Simulation summary

compound, symmetry, system, theory, result, lab value
Na3LiTi2O6, C2/m, -, hybrid DFT (HSE06), cell volume per atom 10.3 Å³ per atom, -
monoclinic KTh₂V₃O₁₂, "C2/c, No. 15", gap: HSE06, the Bethe-Salpeter equation (on r2SCAN's bands), BSE-calculated electron–hole binding energy of the lowest-lying spin-singlet exciton 1.385 eV; first bright exciton's total oscillator strength 0.33 per nm³; oscillator strength of the first bright exciton along its strongest polarization direction 1.0 per nm³; singlet–triplet exchange splitting of the lowest exciton 214.6 meV, -
rhombohedral YCdSn₃P₅, "R3m, No. 160", -, DFT (r2SCAN), hyperbolic bandwidth 0.02 eV; chroma C* 4; L* value 76; a* value 4; b* value -2; minimum plasma energy over polarizations 1.83 eV, -
tetragonal manganese(IV) fluoride, "I4̄2d, No. 122", -, Slack's formula on r2SCAN+U's elastic constants, κ_lat at 300 K from Slack's equation 0.3 W m⁻¹ K⁻¹, -
hexagonal CaBe₅, "P6/mmm, No. 191", -, DFT (r2SCAN), formation energy per atom 0.11 eV atom⁻¹, -
orthorhombic yttrium selenide fluoride, "Pmmn, No. 59", -, "r2SCAN, of the electrons alone", Δn 0.645; refractive index 2.054, -
Li5Ti3Ge2B5O20, C2, -, "r2SCAN, static, by perturbation theory", static powder d_eff 4.52 pm/V; maximum static SHG coefficient for parallel polarizations 6.20 pm/V, -
BiSbSe3, Pmn21, -, r2SCAN+D4, crystal density 6.36 g/cm³; energy above the lowest-energy combination of other phases 49 meV per atom, -
tetragonal KBiTi2O6, P4mm, -, hybrid DFT (HSE06), calculated E_g^dir 3.91 eV; bandgap calculated with spin–orbit coupling (SOC) 3.42 eV, "K0.5Bi0.5TiO3 (alloy, P4mm): optical gap = 3.01 eV (ceramic, direct-gap Tauc plot, UV-visible Tauc plot)"
monoclinic lithium tetrahydridoberyllate, "Pc, No. 7", treated as non-magnetic, DFT (r2SCAN), cell volume per atom 9.1 Å³ per atom, "Li2BeH4 (P21/c): volume = 8.76 Å³/atom (293 K, diffraction)"
monoclinic celsian barium aluminum silicate, -, -, DFT (r2SCAN), cell volume per atom 14.2 Å³ per atom, BaAl2Si2O8 (P21/c): volume = 14.35 Å³/atom (diffraction)
tetragonal HfTaTl₅Te, "P4/nmm, No. 129", -, r2SCAN+rVV10, formation energy per atom -0.17 eV atom⁻¹, -
monoclinic neodymium orthotantalate, "P2₁, No. 4", -, DFT (r2SCAN), formation energy per atom -3.47 eV atom⁻¹, -
orthorhombic Y₂ScB₂N₃, "Cmmm, No. 65", -, DFT (r2SCAN), crystal density 5.07 g/cm³; energy of cohesion 6.46 eV atom⁻¹; DOS(E_F) 0.152 per eV per atom, -
trigonal In₃I₂Br, "P3̄m1, No. 164", -, r2SCAN+rVV10, formation energy per atom -0.53 eV atom⁻¹, -
monoclinic K₃Au₂(CN)₂, "C2/m, No. 12", -, "r2SCAN, from the Fermi surface", average plasma frequency 2.63 eV, -
orthorhombic Rb₂YbBeI₆, "Cmc2₁, No. 36", temperature: 300, DFT (r2SCAN), "r2SCAN Boltzmann-transport lattice thermal conductivity κ_l along the best-conducting direction at 300 K 0.25 W m⁻¹ K⁻¹; κ_L (avg., isotopically pure, 300 K, r2SCAN-BTE) 0.22 W m⁻¹ K⁻¹; four-phonon scattering rate of heat-carrying phonons normalized to their total rate at 300 K (Boltzmann equation, r2SCAN functional) 18 %; phonon mean free path at which the normalized cumulative κ_L reaches 0.5 (BTE with r2SCAN, T = 300 K) 10.7 nm; lattice thermal conductivity along the a axis at 300 K from the Boltzmann transport equation with r2SCAN 0.22 W m⁻¹ K⁻¹; phonon thermal conductivity along b at 300 K from r²SCAN Boltzmann transport calculations 0.20 W m⁻¹ K⁻¹", -
KBrCl4, I4/mcm, -, r2SCAN+rVV10, crystal density 2.50 g/cm³; energy above the lowest-energy combination of other phases 61 meV per atom; energy of cohesion 2.12 eV atom⁻¹, -
orthorhombic NaCaInAs₂, "Cmc2₁, No. 36", -, hybrid DFT (HSE06), cell volume per atom 24.4 Å³ per atom, -
monoclinic TlInSn₂S₄, "C2/m, No. 12", -, r2SCAN+rVV10, crystal density 5.84 g/cm³; energy above the lowest-energy combination of other phases 10 meV per atom; energy of cohesion 3.64 eV atom⁻¹, -
GeP2, Pbam, -, DFT (r2SCAN), formation energy per atom -0.02 eV atom⁻¹, -
Ca3N2, C2/m, -, DFT (r2SCAN), maximum eigenvalue of the hole effective-mass tensor 11.51 m_e; VB1–VB2 splitting at the VBM 0.28 eV; minimum energy separation to the next conduction band for states near the CBM 0.68 eV; closest approach in energy of the top valence band to the next lower band around the VBM 0.09 eV, -
monoclinic Zn₂Sn₅P₄Cl₄, "P2/m, No. 10", -, DFT (r2SCAN), cell volume per atom 26.0 Å³ per atom, -
cubic scandium monoarsenide, "Fm3̄m, No. 225", -, PET-OMAD, thermal pressure coefficient at 300 K from a machine-learning potential 3.08 MPa/K, -
trigonal lead(II) hexacyanoferrate(II), "P3̄, No. 147", -, hybrid DFT (HSE06), calculated E_g^dir 4.76 eV, -
Pd2CdH2, I4/mmm, -, DFT (r2SCAN), magnetization M 0.00 μB per atom, -
tetragonal RbRh₂P₂, "I4/mmm, No. 139", -, "r2SCAN, from the optical spectrum", plasma frequency of the conduction electrons 3.43 eV, -
tetragonal YSeS, "P4/nmm, No. 129", -, DFT (PBE), magnetization M 0.00 μB per atom, -
monoclinic Li₂BAsO₄, "Cc, No. 9", -, DFT (r2SCAN), cell volume per atom 14.0 Å³ per atom, -
hexagonal CaZnPCl, "P6₃mc, No. 186", -, hybrid DFT (HSE06), calculated E_g 2.49 eV, -
rhombohedral RbKCeTeO₆, "R3, No. 146", -, r2SCAN with spin-orbit coupling, "r²SCAN spin-splitting energy ΔE at the VBM 8 meV; r2SCAN-calculated Rashba SOC parameter α of the VB edge 0.12 eV Å; uniaxial share of the spin texture around the valence band maximum, calculated with r2SCAN 50 %; conduction-band-edge spin splitting calculated with r²SCAN 21 meV; valley splitting Δ_v of the valence band edge at the r²SCAN level 0.000 meV", -
hexagonal RhSn, "P6₃/mmc, No. 194", -, DFT (PBEsol), crystal density 9.81 g/cm³; DOS(E_F) 0.37 per eV per atom, -